Computed values

r2SCAN+U run on Ge8 Mg7 O24 Sn1 (#146), spin-restricted finished: mean atomic volume = 10.1 Å3/atom
PBEsol run on SrPd2Pt3 (P6/mmm) finished: mean atomic volume = 18.1 Å3/atom
r2SCAN run on C1 Ru2 Si1 Th1 (#63), spin-restricted finished: mean atomic volume = 15.8 Å3/atom
r2SCAN+rVV10 run on Ca2Pd2Si (C2/c) finished: mean atomic volume = 20.5 Å3/atom
HSEsol run on Al31 Ga1 P16 Sb16 (#5) finished: mean atomic volume = 24.1 Å3/atom
r2SCAN run on B1 Fe4 Tb1 (#191) finished: mean atomic volume = 13.1 Å3/atom
r2SCAN+rVV10 run on Ba3 Na1 O6 Sb1 (#167) finished: mean atomic volume = 16.4 Å3/atom
r2SCAN run on Tl5 Y3 (#63) finished: mean atomic volume = 26.7 Å3/atom
r2SCAN+rVV10 run on Cs4 I5 In1 (#79) finished: mean atomic volume = 53.2 Å3/atom
r2SCAN run on As2 Rb2 Zr1 (#72) finished: mean atomic volume = 37.2 Å3/atom
r2SCAN run on B16 Co5 (#51) finished: mean atomic volume = 7.2 Å3/atom
r2SCAN run on rubidium carbonate (Rb2CO3) (#14) finished: mean atomic volume = 18.0 Å3/atom [measured: volume 17.97 Å³/atom (diffraction)]